Calculated properties

At the r2SCAN meta-GGA level, CuGaOSe (R3m) (at 1.5 GPa) shows a density of states within about 0.2 eV of the Fermi energy of 0.357 states/eV per atom and a Fermi-surface average of vF of 3.124 10⁵ m/s.
According to RPBE, B1 tantalum carbide has a density of states within about 0.2 eV of the Fermi energy of 0.324 states/eV per atom and a Fermi-surface average of vF of 9.403 10⁵ m/s.
According to rigid-ion Morse (force field), 2H delafossite copper aluminum oxide (-1.5% uniaxial strain parallel to [0001]) has an elastic strain energy of 5.517 meV/atom and a stress along the uniaxial loading direction (positive for tension) of -12.23 GPa.
According to HSE06@PBE, SnCN2H5Br3 (Amm2) (constrained to the SnCN2H5I3 lattice) has a calculated Eg of 2.45 eV.
At the DFT (PBEsol) level, TiSi2O6 (C2) (-0.5% isotropic strain within the (100) plane) (remark: doubtful) shows a me* of 6.05 mₑ.
At the PBE+U level, tin titanium oxide (SnTiO3) (Pm-3m) (constrained to the SnZrO3 lattice) shows a bulk modulus B of 82 GPa. Experimentally, SnTiO3 (R-3) has a bulk modulus of 23 GPa (synchrotron powder diffraction in a diamond anvil cell to 19 GPa).
According to PBE+U, Na7VO6 (R3) has a V/N of 12.9 Å³ per atom.
According to DFT (PBEsol), AuCuSn2 (P3m1) (-1% uniaxial strain along [0001]) has a calculated Eg of 0.00 eV.
According to LAK, Ga5PAs4 (I-4m2) has a V/N of 23.3 Å³ per atom.
At the DFT-LDA level, Zr2MoN3 (Immm) shows a V/N of 10.9 Å³ per atom.
At the PET-OMAD-S (machine-learned potential) level, Ga2Al4AsPSb4 (P3m1) (-0.8% isotropic strain within the (0001) plane) shows a V/N of 26.0 Å³ per atom.
At the vdW-DF-cx level, Mg6SiSnGe (Imm2) (+2.4% isotropic strain within the (010) plane) shows an elastic strain energy of 8.636 meV/atom and a direction-averaged in-plane stress σip (positive for tension) of 2.386 GPa.
According to PBE+D4, cubic rubidium cadmium fluoride (Pm-3m) (remark: doubtful) has a harmonic mean of the directional hole effective masses of 0.981 mₑ.
At the rev-vdW-DF2 level, HfSSe (P3m1) (-3.6% biaxial strain in the (0001) plane) shows a V/N of 22.3 Å³ per atom.
At the MACE-MPA-0 (machine-learned potential) level, LuCo2GeSi (I4mm) shows a c44 of 79.79 GPa.
At the PBE+D3 level, 2H-silicon carbide (P63mc) (-1.5% uniaxial strain parallel to [11-20]) shows an elastic strain energy of 3.686 meV/atom and a stress along the uniaxial loading direction (positive for tension) of -7.438 GPa.
At the EAM (force field) level, CuAl7 intermetallic (C2/m) (-2.4% isotropic strain within the (001) plane) shows a V/N of 14.4 Å³ per atom.
At the DFT (PBEsol) level, cotunnite (PbCl2) (Pnma) shows a largest Pb–ligand distance in the first coordination shell of 3.054 Å.
According to HSEsol, aluminum indium nitride (Al2InN3) (P-3m1) has a calculated Eg (direct) of 4.217 eV.
According to PET-OMat-S (machine-learned potential), Fe3PtNi2 intermetallic (C2/m) has a GH of 86.40 GPa and a VRH-averaged elastic modulus E of 221.5 GPa.
At the MACE-MPA-0 (machine-learned potential) level, TiNbMo2N4 (Cm) shows a softest optical mode frequency at q = 0 (negative if unstable) of 100.7 cm-1.
At the DFT (PBE) level, B27 titanium monosilicide (+2% uniaxial strain parallel to [100]) shows a largest Si–ligand distance in the first coordination shell of 2.799 Å and an avg. transverse strain εT of -0.519 %.
According to MACE-MPA-0 (machine-learned potential), tin hafnium nitride (Sn3Hf3N8) (Imm2) has a V/N of 13.3 Å³ per atom.
According to PW91, GeSnO3 (Pm-3m) has a softest optical mode frequency at q = 0 (negative if unstable) of -233.7 cm-1.